SnO (space group Pmn21, No. 31), 2D sheet, 2-layer stack | r²SCAN+rVV10 | ionization energy 5.5 eV; vs experiment: SnO (P4/nmm): ionisation energy = 4.65 eV (film, p-type, measured in air, photoelectron spectroscopy in air)
GeSiO4 (010) surface (space group Pc, No. 7), 5.1 Å slab | DFT (PBEsol) | ionization energy 8.3 eV
Fe2AlB2 MAB phase | DFT-LDA | net magnetic moment 0.5 μB/atom; vs experiment: saturation moment per atom = 0.48 μB (2 K, saturation magnetisation)
BiSb3Se2Te4 (space group Cm, No. 8), 2D sheet, 1L | hybrid DFT (HSE06) | calculated band gap 1.1 eV
rutile-type MgH2 (001) surface, 4.5 Å slab | PBEsol+D3(BJ) | electron affinity 2.0 eV
TaWMo2P4 (space group Pmm2, No. 25), As_P (next to 2 Mo and 4 W), doped with 6.25% arsenic, biaxially strained by -0.8% in the ordered crystal's own (001) plane | DFT (PBE) | lattice constant a 3.201 Å | lattice constant b 3.234 Å | lattice constant c 11.47 Å | mean distance from the doped site to its 6 nearest neighbours 2.531 Å | change in volume per atom 0.491 %
Ba2CuO3 (space group Immm, No. 71) | DFT (PBE) | volume 18 Å³/atom
BN, 2D sheet | hybrid DFT (HSE06) | calculated widest gap near the Fermi level 5.595 eV | calculated gap between filled and empty levels 5.595 eV
NiFe, (001)-oriented film, t_film ≈ 8 Å, surface ∥ parent {311}_cubic, outermost Fe → Ru | DFT (PBEsol) | mean distance to the nearest neighbour 2.402 Å | height between the outermost atoms 7.421 Å | distance from a replaced site to the nearest atom of the rest of the film 2.406 Å
Lu2Pd2Pb (100) surface (space group P4/mbm, No. 127), 11.5 Å slab | DFT-LDA | density of states within about 0.2 eV of the Fermi level 0.518 states/eV per atom
Ti2CSn MAX phase (space group P63/mmc), under +1.6% of biaxial strain in the (0001) plane (on the ordered crystal's own axes) | r²SCAN+D3(BJ)+SOC | density of states within about 0.4 eV of the Fermi level 0.468 states/eV per atom
Pt2Si (space group P-62m) | DFT-LDA (remark: doubtful: it includes the strain energy of another functional's geometry) | formation energy -0.6 eV/atom; vs experiment: Pt2Si (I4/mmm): formation enthalpy = -190 kJ/mol (298.15 K, calorimetry)
MoSTe (space group Cm, No. 8), 2D sheet, 1L | PET-OMAD-S+D3(BJ) (machine-learned potential) | cleavage energy 0.9 J/m2
LiFeP (space group P4/nmm), Cr substituting for Fe, 25% Cr | DFT-LDA | density of states within about 0.4 eV of the Fermi level 0.684 states/eV per atom | spin polarisation near the Fermi level -22.87 % | net spin moment of the cell 1.536 μB | largest spin moment on one atom 0.520 μB
fluorite-type PtAl2 (space group Fm-3m), neutral Al-on-Pt antisite, 48-atom cell, Al-rich | DFT-LDA (remark: doubtful: it includes the strain energy of another functional's geometry) | formation energy -0.1 eV
BiSb3SeTe5 (space group R3m, No. 160), Cl_Se, 1 of 4 replaced | r²SCAN+D4 (remark: doubtful: it includes the strain energy of another functional's geometry) | substitution energy -0.2 eV
InSb, (110)-oriented film, around 9 angstroms thick, outermost antimony swapped out for phosphorus | HSE06@PBE | calculated smallest direct gap 0.805 eV
hcp Au (space group P63/mmc), (0001) surface, 9.6 Å film | DFT (PBEsol) (remark: doubtful: the k-mesh, or the interpolation on it, may be too coarse) | surface energy 1.0 J/m2; vs experiment: Au (fcc, Fm-3m): mean surface energy = 1.4 J/m² (solid surface tension)
Li3Al2 (0001) surface (space group R-3m, No. 166), 14.1 Å slab | PBE+D3(BJ) | work function 4.2 eV
Zr2Ag, (001) film, about 12 Å thick | DFT (r2SCAN) | work function 3.8 eV
HfNbB4 (space group Immm, No. 71) | DFT (r2SCAN) | density of states within about 0.4 eV of the Fermi level 0.232 states/eV per atom
Nb2AsP (010) surface (space group Pc, No. 7), 9.6 Å slab | DFT (PBE) | work function 3.9 eV
Cd2Zn3S5 (space group R3m), (11-20) surface, 3.9 Å film | AM05 | ionization energy 6.2 eV
AgCu2Sn (100) surface (space group Ama2, No. 40), 6.7 Å slab | DFT (PBE) | mean distance to the nearest neighbour 2.685 Å | distance between the film's outermost nuclei 4.818 Å | shortest distance between two atoms 2.589 Å
cubic ZnIn2S4 | MACE-MPA-0 (machine-learned potential) | volume 22 Å³/atom; vs experiment: volume = 21.21 Å³/atom (diffraction)
Ga2SeS, neutral Se vacancy in a sheet, 36-atom cell | DFT (PBE) (remark: doubtful) | electron affinity 4.8 eV
Sr2Ca2Sb2O (space group Imm2, No. 44), neutral V_O, 35-atom supercell | B3LYP+D4 (remark: doubtful) | calculated widest gap near the Fermi level 1.180 eV
MoRuCoPtSi8 (space group P2/m, No. 10) | DFT (PBEsol) | density of states within about 0.4 eV of the Fermi level 0.396 states/eV per atom
fluorite-type NiSi2 (111) surface, 9.4 Å slab | PET-OMAD-S (machine-learned potential) | surface energy 1.2 J/m2
SnSi5 (space group P3m1), (11-20) surface, 4.0 Å film, hydrogen-capped | HSEsol | electron affinity 2.8 eV
LiIrGa2 (space group I4/mmm, No. 139), neutral V_Ir, biaxially strained by +1.5% in the (001) plane, cell of 32 atoms | DFT (PBEsol) | density of states within about 0.4 eV of the Fermi level 0.394 states/eV per atom
CdIn2 (space group C2/m, No. 12) | PET-OMAD-S (machine-learned potential) (remark: doubtful: it relaxed to a cell whose proportions differ from the given one's by over 8%) | elastic constant C44 2.87 GPa | Poisson's ratio (Hill average) 0.460 | longitudinal speed of sound in a polycrystal 2.450 km/s | transverse speed of sound in a polycrystal 0.665 km/s | elastic Debye temperature 78.11 K